DFT results

| compound | symmetry | measured | method | remark | ΔEf [eV/atom] |
|---|---|---|---|---|---|
| Cu3AsS4 | Pmn21 | formation enthalpy = -172.2 kJ/mol (powder, 298 K, EMF) | DFT-PBEsol | - | -0.24 |
| RuAl2 | Fm-3m | - | DFT-HSE06 | - | -0.42 |
| Cr6InSi | Pm-3 | - | DFT-PBEsol | - | 0.02 |
| In2AgSb | Amm2 | - | DFT-r2SCAN | - | 0.03 |
| GdZn2SiGe | P4/nmm | - | MACE-MPA-0 (machine-learned potential) | - | -0.37 |
| Ru2Co4Ni | R3m | - | MACE-MPA-0 (machine-learned potential) | - | 0.16 |
| CdGaAsSe | R3m | - | DFT-PBEsol | - | -0.40 |
| BeCd5Te6 | P3m1 | - | rVV10 | doubtful: it includes the strain energy of another functional's geometry | -0.30 |